Simulation summary

| Formula | Space group | Case | measured | Method | Remark | Result |
|---|---|---|---|---|---|---|
| rhombohedral In4S3 | R-3m | - | - | PET-MAD-S 1.6 (machine-learned potential) | - | elastic stiffness constant C44 21.49 GPa; Poisson's ratio νH in the Hill approximation 0.298; longitudinal wave velocity of the polycrystalline aggregate 3.469 km/s; transverse elastic wave velocity in the polycrystal 1.860 km/s; θD from the mean sound velocity 214.4 K |
| tetragonal Co2YP2 | I4/mmm | -2.4% biaxial strain in the (100) plane, other dimensions held | - | DFT (PBEsol) | - | net magnetization 0.21 μB/atom |
| MgScAg2 | Fm-3m | - | - | DFT (PBEsol) | - | mean atomic volume 18.4 Å3/atom |
| CoSn2 | I4/mcm | -3% uniaxial strain along [110] | unstrained CoSn2 (I4/mcm): volume = 18.42 Å³/atom (diffraction) | CHGNet 0.3.0 (machine-learned potential) | - | mean atomic volume 18.8 Å3/atom |
| tetragonal PbMgK2Te4 | I-42m | - | - | DFT (PBEsol) | - | bulk modulus B 19 GPa |
| monoclinic Al2ZnSrO5 | C2 | - | - | r2SCAN+D4 | without LO-TO splitting | highest phonon wavenumber at q = 0 (without LO–TO splitting) 898 cm⁻¹ |
| tetragonal CuPdHfSi2 | I-4m2 | - | - | DFT (r2SCAN) | - | ΔHf -0.60 eV per atom |
| ZnSe | Fm-3m | - | - | DFT-LDA | - | density of states N(E) averaged over approximately EF ± 0.2 eV 0.352 states/eV per atom; average Fermi velocity 5.223 10⁵ m/s; energy relative to wurtzite 253.6 meV per atom |
| KScTe2 | P63/mmc | on the lattice of RbScTe2 | - | DFT (PBEsol) | - | lowest Γ-point phonon frequency excluding acoustic modes (imaginary reported as negative) 27.30 cm⁻¹ |
| inverse perovskite SnCa3O | - | - | volume = 22.59 Å³/atom (diffraction) | optB88-vdW | - | mean atomic volume 22.2 Å3/atom |
| trigonal CuLi3Ni8 | P-3m1 | - | - | DFT (PBEsol) | - | density of states N(E) averaged over approximately EF ± 0.4 eV 1.215 states/eV per atom; spin polarization around the Fermi energy -41.56 %; Voigt–Reuss–Hill shear modulus 64.30 GPa; Young's modulus (Voigt–Reuss–Hill average) 167.2 GPa; elastic stiffness constant C11 283.5 GPa; elastic stiffness constant C12 103.0 GPa |
| rhombohedral TiBaO3 | - | +2% biaxial strain in the (10-10) plane | unstrained TiBaO3 (tetragonal, P4mm): band gap = 3.2 eV | mBEEF | - | theoretical bandgap 3.19 eV |
| cubic AlFe2Ge | Fm-3m | - | - | DFT-LDA | - | density of states N(E) averaged over approximately EF ± 0.2 eV 0.856 states/eV per atom; average Fermi velocity 3.050 10⁵ m/s; largest on-site spin moment 0.000 Bohr magnetons |
| trigonal In6NP4As | P3m1 | at 1 GPa | - | DFT (PBEsol) | - | mean atomic volume 23.8 Å3/atom |
| orthorhombic Zr3CdN | Pmmm | on the lattice of MgZr3N | - | GAM | - | density of states N(E) averaged over approximately EF ± 0.2 eV 0.624 states/eV per atom |
| La2InSi2 | Immm | - | - | DFT-LDA | - | mean atomic volume 23.9 Å3/atom |